At the r2SCAN level, TaV5C4 (C2/m) shows a heat of formation of -0.53 eV per atom.

Measurements on MnF3 (C2/c) find a formation enthalpy of -1071.1 kJ/mol (298 K). At the r2SCAN+rVV10 level, MnF3 (C2/c) shows a heat of formation of -2.87 eV per atom.

At the r2SCAN level, NiAu$_{3}$O$_{6}$ (Cmmm) shows a heat of formation of -0.14 eV per atom.

At the HSE06 level, Na$_{2}$NiF$_{4}$ (Pbam) shows a heat of formation of -2.70 eV per atom.

According to r2SCAN, Mg$_{5}$Au$_{2}$ (Ibam) has a heat of formation of -0.45 eV per atom.

At the r2SCAN+rVV10 level, Cu$_{2}$MoO$_{4}$ (C2/c) shows a heat of formation of -1.42 eV per atom.

According to r2SCAN, Ba$_{6}$Ga$_{2}$O$_{8}$(O$_{2}$) (I4/m) has a heat of formation of -2.54 eV per atom.

According to r2SCAN, HfZr$_{2}$N$_{4}$ (Pnma) has a heat of formation of -1.84 eV per atom.

At the r2SCAN+rVV10 level, caesium cadmium nitrite (CsCd(NO$_{2}$)$_{3}$) (R3) shows a heat of formation of -0.78 eV per atom.

According to r2SCAN, Ca3Zn2Sn3 (Cmcm) has a heat of formation of -0.59 eV per atom.

At the r2SCAN level, Mg17Zn9NiO27 (R3m) shows a heat of formation of -2.43 eV per atom.

At the r2SCAN+rVV10 level, Hg$_{2}$NpO$_{4}$ (C2/c) shows a heat of formation of -1.80 eV per atom.

At the r2SCAN level, Ca$_{4}$RhZn (C2/c) shows a heat of formation of -0.27 eV per atom.

At the r2SCAN+rVV10 level, MgBiSb (I4/mmm) (non-spin-polarized) shows a heat of formation of 0.15 eV per atom.

According to r2SCAN, In$_{8}$SbAs$_{7}$ (F$\bar{4}$3m) has a heat of formation of -0.36 eV per atom.

According to r2SCAN+U, Sr2VO4 (P-1) has a heat of formation of -3.01 eV per atom.

According to r2SCAN, Hf$_{2}$ZrGe$_{2}$ (P4/mbm) has a heat of formation of -0.80 eV per atom.

At the r2SCAN level, Sc$_{6}$Fe$_{2}$In (Immm) shows a heat of formation of -0.17 eV per atom.

In experiments on CsPO3 (P21/c), the formation enthalpy is -1241 kJ/mol, or -2.573 eV/atom (298.15 K, National Bureau of Standards evaluation). According to r2SCAN, caesium metaphosphate (CsPO$_{3}$) (Pnma) has a heat of formation of -2.44 eV per atom.

At the r2SCANh level, Zn$_{16}$Si$_{8}$O$_{31}$S (P1) shows a heat of formation of -2.22 eV per atom.

Experiment gives YTaO4 (P2/c) a formation enthalpy of -2067 kJ/mol (M' monoclinic, powder, 298 K, oxide melt solution calorimetry with literature oxide enthalpies). According to r2SCAN, M'-yttrium orthotantalate (P2/c) has a heat of formation of -3.56 eV per atom.

Experiment gives HoIr (Pm-3m) a formation enthalpy of -0.836 eV/atom (298 K, high temperature calorimetry). According to revTPSS, HoIr (Pm$\bar{3}$m) has a heat of formation of -0.77 eV per atom.

According to r2SCAN, stannite Cu$_{2}$CdSiTe$_{4}$ has a heat of formation of -0.23 eV per atom.

According to r2SCAN, WMo$_{3}$ (Fm$\bar{3}$m) has a heat of formation of -0.01 eV per atom.

At the r2SCAN+U level, Sr$_{2}$MnNbO$_{6}$ (I4/m) shows a heat of formation of -3.02 eV per atom.

At the r2SCAN level, NbPd$_{2}$ (Immm) shows a heat of formation of -0.44 eV per atom.

At the r2SCAN0 level, Hf$_{7}$MoO$_{16}$ (Fm$\bar{3}$m) shows a heat of formation of -3.59 eV per atom.

At the r2SCAN level, Ti2Ga3Al (Cmmm) shows a heat of formation of -0.48 eV per atom.

According to r2SCANh, Pb$_{16}$Ti$_{7}$SnO$_{32}$ (Cm) has a heat of formation of -1.97 eV per atom.

According to r2SCAN, Ca$_{2}$GaSi (Amm2) has a heat of formation of -0.60 eV per atom.

At the LDA level, Bi$_{2}$InTe$_{4}$ (R$\bar{3}$m) shows a heat of formation of -0.22 eV per atom.

At the r2SCANh level, CaMg$_{8}$Cd$_{3}$S$_{12}$ (P1) shows a heat of formation of -1.50 eV per atom.